Calculated properties

## rhombohedral ordered Ga0.25Al0.75P0.75As0.25 (No. 160)
MACE-MPA-0 (machine-learned potential) results
cell volume per atom: 21.4 Å^3/atom

## tetragonal PtCr2WC (No. 123), +1% biaxial strain in (001), no Poisson relaxation
HSE06 hybrid DFT results
DOS near E_F (about ±0.4 eV): 0.392 states/eV per atom
near-E_F spin polarization: 9.76 %
largest atomic spin magnetic moment: 2.492 Bohr magnetons
E(ε) − E(0): 3.904 meV atom⁻¹
mean in-plane stress σ_∥ (positive = tensile): 4.618 GPa

## tetragonal NbZr3CN3 (No. 123)
DFT (PBEsol) results
ΔH_f: -1.54 eV atom⁻¹

## Ru3Sn4 (R-3m)
DFT (PBEsol) results
ΔH_f: -0.11 eV atom⁻¹

## tetragonal UNCl (No. 129), uniaxial strain ε = +3% along [001]
DFT (PBEsol) results
mean transverse strain ε_trans: -0.588 %

## rhombohedral ordered Hg0.25Zn0.75S0.5Se0.5 (No. 160), (0001)-plane biaxial strain: +2%
Stillinger-Weber (force field) results
E(ε) − E(0): 6.302 meV atom⁻¹
mean in-plane stress σ_∥ (positive = tensile): 2.279 GPa

## Al5P2AsSb2 (Imm2), at 6 GPa
HSE06 hybrid DFT results
theoretical band gap: 1.42 eV

## hexagonal CrNbP (No. 189)
RPA@r2SCAN results
ΔH_f: -0.77 eV atom⁻¹

## ZrTaHf6 (Amm2)
DFT (PBEsol) results
bulk modulus: 117 GPa

## monoclinic N (No. 15)
HSE06+D3 results
theoretical minimum direct band gap: 9.789 eV
experiment: N2 (Pa-3): optical gap = 8.5 eV (film, 6 K, VUV absorption)

## rhombohedral Sb4MnSe8 (No. 166)
HSEsol results
largest atomic spin magnetic moment: 4.294 Bohr magnetons

## cubic RhCoMnHf (No. 216), uniaxial strain ε = -0.5% along [001]
PBEsol+DMFT results
largest long-lived d-shell local moment in the paramagnetic state: 3.847 Bohr magnetons
maximum short-time (τ = 0) d-shell moment: 3.960 Bohr magnetons

## Mn5Ni (Amm2), +1% uniaxial strain along [010]
MEAM (force field) results
cell volume per atom: 12.3 Å^3/atom

## B11 CuTi, under +1.5% shear between [001] and [100]
r2SCAN meta-GGA results
theoretical band gap: 0.00 eV

## tetragonal InIr4Ca2Ge3 (No. 115), -3.6% strain along [001], no Poisson relaxation
OFR2 results
remark: doubtful
DOS near E_F (about ±0.2 eV): 0.427 states/eV per atom

## trigonal AgScTe2 (No. 156)
MS-PBEl results
cell volume per atom: 29.3 Å^3/atom

## trigonal Bi3ScSb2Se9 (No. 156)
rev-vdW-DF2 results
cell volume per atom: 27.6 Å^3/atom

## AuVF6 (R-3), +3% uniaxial strain along [0001], other dimensions held
GW (G0W0@PBEsol) results
theoretical minimum direct band gap: 2.720 eV

## tetragonal Cu12NbTi2 (No. 87), P = 10 GPa
HSE06 hybrid DFT results
theoretical band gap: 0.00 eV

## triclinic ordered Pd5Se0.5S3.5 (No. 1)
DFT (PBEsol) results
ΔH_f: -0.34 eV atom⁻¹

## cubic perovskite MnCaO3
r2SCAN+rVV10 results
remark: not the ground state
magnetic moment per atom: 0.60 μ_B/atom

## tetragonal GaCd2LiSe4 (No. 82)
DFT-LDA results
Debye temperature Θ_D from the average sound velocity: 206.4 K

## HfRh5 (Cmmm), +1% biaxial strain in the (001) plane
r2SCAN meta-GGA results
distance from Hf to its farthest first-shell neighbor: 2.796 angstrom
lattice strain Δd/d_0 of the (001) planes: -0.994 %

## rhombohedral Al4CuGdGe2 (No. 166)
HSE06 hybrid DFT results
DOS near E_F (about ±0.2 eV): 0.143 states/eV per atom
near-E_F spin polarization: 6.64 %
largest atomic spin magnetic moment: 7.117 Bohr magnetons